First-principles data

Task: estimate the HSE06 result for tetragonal Co-Sn compound CoSn4 in P4/nbm (ε_biax = +1% in the (001) plane) (remark: doubtful).
Answer: density of electronic states g(E) within roughly 0.2 eV on either side of the Fermi level 0.262 states/eV per atom and strain-induced change in total energy 2.912 meV per atom

Task: estimate the r2SCAN result for rhombohedral TaV2N3 (tantalum vanadium nitride) in R32.
Answer: density of electronic states g(E) within roughly 0.2 eV on either side of the Fermi level 0.075 states/eV per atom, Hill shear modulus 254.1 GPa, aggregate Young's modulus Y (VRH) 613.9 GPa, elastic stiffness constant C11 642.0 GPa, elastic stiffness constant C12 210.9 GPa and elastic stiffness constant C13 138.8 GPa

Q: What does r2SCAN give for Cr2TaMoC4 in Pmm2 (Pmm2 order with 67% unlike pairs)?
A: The density of electronic states g(E) within roughly 0.4 eV on either side of the Fermi level is 0.425 states/eV per atom and the energy relative to the Pmm2 ordering with 44% unlike pairs is -30.70 meV per atom.

Task: estimate the PBEsol result for tetragonal Co-Ir compound Co5Ir in P4/mmm.
Answer: density of electronic states g(E) within roughly 0.2 eV on either side of the Fermi level 1.336 states/eV per atom, DOS spin polarization near EF -37.44 %, largest local spin magnetic moment μ_spin 1.655 Bohr magnetons and element-resolved orbital moment for the most magnetic element 0.063 Bohr magnetons

Task: estimate the r²SCAN-L result for orthorhombic Fe-Ir compound Fe5Ir in Cmmm (2.5 GPa).
Answer: net magnetization 2.25 μ_B/atom

Q: What does evGW0@PBEsol give for monoclinic C7H6P2 in P21?
A: The calculated E_gap is 4.26 eV.

Task: estimate the mBJ result for orthorhombic Mg2Cd2S2SeTe in Amm2.
Answer: me* 0.27 m_e

Task: estimate the AM05 result for trigonal Hg8SSe7 in P3m1 (remark: doubtful: it includes the strain energy of another functional's geometry).
Answer: ΔEf -0.27 eV/atom

Task: estimate the AM05 result for CaYCu2Sn2 in P-3m1.
Answer: volume 21.7 A^3/atom

Q: What does HSE06 give for tetragonal Pt-Zn compound PtZn3 in I4/mmm?
A: The incompressibility is 137 GPa.

Q: What does PBEsol give for Bi-IV in Cmce (-1% uniaxial strain along [010])?
A: The volume is 30.8 A^3/atom.
Measurements on unstrained Bi (R-3m) find a volume of 34.99 Å³/atom (4 K, diffraction).

Q: What does r2SCAN give for tetragonal In4GaN5 (indium gallium nitride) in I-4?
A: The unit-cell parameter a is 7.733 Å, the lattice parameter c is 4.902 Å, the crystal density is 6.787 g/cm³, the average nearest-neighbor distance is 2.057 Å, the shortest bond length from N to its first coordination sphere is 1.964 Å and the longest center-to-vertex distance in the N coordination polyhedron is 2.167 Å.

Task: estimate the PBEsol result for monoclinic Zr-Ta-Nb-Fe compound Zr2Ta2NbFe in C2/m.
Answer: reflectance at 589 nm 66.33 %, n at 589 nm 3.561, k at 589 nm 4.637, n at 193 nm 1.315 and k at 193 nm 2.608

Q: What does HSE06+D3(BJ) give for 4H-SnS2?
A: The calculated E_gap is 2.18 eV.
When it is measured, the band gap is 2.22 eV (4-layer polytype, optical absorption).

Task: estimate the rVV10 result for triclinic C9H8BrNO in P-1 (4 GPa).
Answer: calculated minimum direct band gap 2.596 eV

Task: estimate the HSE06 result for Ta4Fe2NiPdSn4 in I-4.
Answer: crystal density 11.42 g/cm³, average nearest-neighbor distance 2.547 Å, unit-cell parameter a 5.993 Å, lattice parameter c 11.95 Å and mean distance d_avg of the 8 nearest atoms from the Fe site 2.563 Å

Q: What does HSE06 give for trigonal Sb2NaTe4 in P3m1?
A: The calculated E_gap is 0.00 eV.

Q: What does PET-OMat-S (machine-learned potential) give for tetragonal PbCd4Se2Te3 in I-4m2?
A: The volume is 35.8 A^3/atom.

Task: estimate the PBEsol result for GaAlPAs in Pmm2 (at 6 GPa).
Answer: longest center-to-vertex distance in the Ga coordination polyhedron 2.384 Å and volumetric change -6.431 %

Q: What does GFN1-xTB (tight binding) give for Sn3Si4Ge7 in R3m (R3m order with 29% unlike pairs)?
A: The volume is 25.1 A^3/atom.

Q: What does SevenNet-0 (machine-learned potential) give for tetragonal Fe-Ni-Pt compound FeNiPt6 in I4/mmm?
A: The volume is 14.5 A^3/atom.

Q: What does PET-OMat-S (machine-learned potential) give for tetragonal Os-Pt compound Os4Pt5 in I4/mmm?
A: The incompressibility is 282 GPa.

Task: estimate the r2SCAN result for tetragonal Fe-Pt-Pd compound Fe7Pt2Pd5 in P4/mmm.
Answer: density of electronic states g(E) within roughly 0.4 eV on either side of the Fermi level 0.614 states/eV per atom, DOS spin polarization near EF -57.55 % and largest local spin magnetic moment μ_spin 3.185 Bohr magnetons

Q: What does evGW0@PBEsol give for monoclinic SiF4 in C2/c?
A: The calculated E_gap is 13.57 eV.